Calculated properties

Formula, Space group, System, observed, Method, Remark, Result
MnFePtNi, Pmmm, +1.5% (010) biaxial strain, -, DFT-PBEsol, not the ground state, cell parameter a 3.674 Å; cell parameter along the b axis 3.563 Å; length of lattice vector c 3.731 Å; calculated density 12.39 g/cm3; avg. NN distance rNN 2.559 Å; smallest first-neighbour distance of platinum 2.559 Å
open-framework silicon (Si24), -, -, "Si (Fd-3m): volume 20.02 Å³/atom (298 K, diffraction)", Stillinger-Weber (force field), -, average volume per atom 22.1 Å^3/atom
InBPSb, Pmm2, -, -, DFT-PBEsol, -, lowest q = 0 optical phonon frequency ν_opt (minus sign if imaginary) 53.97 cm^-1
Ge3As4, I-43d, -0.8% (001) biaxial strain, -, HSEsol, "doubtful: the step to a band edge, which was taken from another method's bands, may not hold here", calculated energy gap 0.00 eV
Pb4GeSn3, P2, "uniaxial ε_[001] = +2%, ε⊥ = 0", -, PBEsol+SOC, -, N(E) within ~0.2 eV of EF 0.150 states/eV per atom
ZrSe2, -, sheet, -, DFT-r2SCAN, -, electron affinity χ 5.11 eV
CuSnO2, P4mm, -, -, PBE+D3(BJ), -, N(E) within ~0.2 eV of EF 0.439 states/eV per atom; mean Fermi velocity ⟨vF⟩ 3.260 10⁵ m/s
α-silicon nitride, -, "uniaxial ε_[11-20] = -1.5%, ε⊥ = 0", -, GFN1-xTB (tight binding), doubtful, directional harmonic mean hole mass ⟨1/mh*⟩⁻¹ 2.468 m_0
Mn2HgSn, Pmmm, +1.5% (100) biaxial strain, -, DFT-PBE, -, magnetization M 0.00 μ_B/atom
dinickel phosphide, P-62m, "uniaxial ε_[0001] = -3.6%, ε⊥ = 0", -, DFT-r2SCAN, doubtful, strain-induced change in total energy 12.12 meV atom⁻¹
Cd7ZnTe8, P3m1, -, -, Stillinger-Weber (force field), -, bulk modulus 44 GPa
FeCoB2, Pmc2_1, -, -, MACE-MPA-0 (machine-learned potential), -, average volume per atom 7.7 Å^3/atom
SiWO5, Pm, -, -, DFT-PBE, -, electron effective mass m* 2.42 m_0
SnBiSbSe4, R3m, -2% uniaxial strain along [0001], -, DFT-r2SCAN, -, average volume per atom 27.1 Å^3/atom
lautite (CuAsS), -, +1.5% (001) biaxial strain, -, DFT-PBEsol, -, N(E) within ~0.4 eV of EF 0.117 states/eV per atom; strain-induced change in total energy 2.287 meV atom⁻¹; ⟨σ∥⟩ (tension positive) 1.373 GPa
MnP-type WP, Pnma, -, -, MS2, -, N(E) within ~0.2 eV of EF 0.394 states/eV per atom
CdNi2O4, Fd-3m, no spin, -, DFT-r2SCAN, -, ΔE relative to the ferromagnetic (FM) start 363.9 meV per Ni atom
GaAl2B3N6, Cm, "ε_[010] = +0.75%, uniaxial", -, vdW-DF-C09, -, electron effective mass m* 0.55 m_0
rock-salt ScN, Fm-3m, -, "ScN (Fm-3m): highest zone-centre phonon 340.7 cm⁻¹ (film, spectroscopic ellipsometry)", SCAN, without LO-TO splitting, highest phonon wavenumber at q = 0 (without LO–TO splitting) 312 cm^-1
LaBiAl2O6, R32, "+1.12% shear, axes [1-100] and [0001]", -, DFT-PBEsol, "doubtful: the cells may differ in a second way, such as a distortion that only some of them made, so their differences needn't come from the stated change", electron effective mass m* 0.35 m_0
LiHgB2C2, P-3m1, P = 2 GPa, -, r2SCAN+D3(BJ)-ATM, -, N(E) within ~0.2 eV of EF 0.220 states/eV per atom
CoPd, P3m1, "uniaxial ε_[0001] = +2.4%, ε⊥ = 0", "unstrained Pd0.5Co0.5 (alloy): band gap 0 eV (metallic, no gap)", DFT-PBE, -, calculated energy gap 0.00 eV
rhombohedral bismuth ferrite, -, +2.4% (0001) biaxial strain, -, DFT-PBEsol, -, lattice strain Δd/d0 of the (0001) planes -1.896 %
Ga4TeSe2S, P3m1, -3.6% (0001) biaxial strain, -, PBE+D3(BJ), without LO-TO splitting, highest phonon wavenumber at q = 0 (without LO–TO splitting) 333 cm^-1